Computed values

Q: What does DFT (r2SCAN) give for CdHgCu2S4 in P3m1?
A: The volume per atom is 21.1 A^3/atom.

Q: What does PET-MAD-S 1.6 (machine-learned potential) give for ordered Mg0.5Zn0.5Te in R3m?
A: The volume per atom is 31.0 A^3/atom.

As measured, unstrained LiTaO3 (R3c) has a volume of 10.56 Å³/atom (diffraction).
Q: What does PET-MAD-S 1.6 (machine-learned potential) give for ferroelectric lithium tantalate in R3c (ε_[11-20] = -2%, uniaxial)?
A: The volume per atom is 10.3 A^3/atom.

Q: What does DFT-PBEsol give for MgPb5Se3Te3 in P3m1?
A: The volume per atom is 38.1 A^3/atom.

Experimentally, ZnO (P63mc) has a volume of 11.80 Å³/atom (diffraction).
Task: estimate the PET-MAD-S 1.6 (machine-learned potential) result for zinc oxide (ZnO) in F-43m.
Answer: volume per atom 11.8 A^3/atom

Q: What does GFN1-xTB (tight binding) give for In2GaP2As in I-4m2?
A: The volume per atom is 25.2 A^3/atom.

As measured, PbHfO3 (Pbam) has a volume of 14.12 Å³/atom (diffraction).
Q: What does SevenNet-l3i5 (machine-learned potential) give for cubic PbHfO3 in Pm-3m (started as Pmmm)?
A: The volume per atom is 14.4 A^3/atom.

Q: What does DFT-PBE give for TaNbO5 in Pmm2 (-1% biaxial strain in the (001) plane)?
A: The volume per atom is 12.5 A^3/atom.

Task: estimate the PET-OMat-S (machine-learned potential) result for RhCo2Ni in Pmm2 (ε_[010] = +1.2%, uniaxial).
Answer: volume per atom 11.9 A^3/atom

Task: estimate the GFN1-xTB (tight binding) result for Ga5AlP4As2 in P3m1 (ε_[11-20] = +1.6%, uniaxial).
Answer: volume per atom 24.0 A^3/atom

Task: estimate the GFN1-xTB (tight binding) result for ordered GaP0.5As0.5 in P-4m2.
Answer: volume per atom 23.2 A^3/atom

Q: What does DFT-PBE give for rock-salt YBi in Fm-3m?
A: The volume per atom is 32.2 A^3/atom.

Task: estimate the Tersoff (force field) result for ordered Ge0.1Si0.9 in I-4m2 (ε_[100] = -0.8%, uniaxial).
Answer: volume per atom 20.2 A^3/atom

Q: What does DFT-PBE give for Sc2CS in P3m1?
A: The volume per atom is 20.0 A^3/atom.

As measured, SrZrO3 (Pnma) at ambient pressure has a volume of 13.79 Å³/atom (diffraction).
Q: What does MACE-MPA-0 (machine-learned potential) give for cubic SrZrO3 in Pm-3m (at 5 GPa, started as Pm-3m)?
A: The volume per atom is 14.3 A^3/atom.

As measured, unstrained NbO (Pm-3m) has a volume of 12.44 Å³/atom (diffraction).
Q: What does DFT-PBE give for niobium monoxide (NbO) in Pm-3m (+2% equibiaxial strain in (001))?
A: The volume per atom is 13.3 A^3/atom.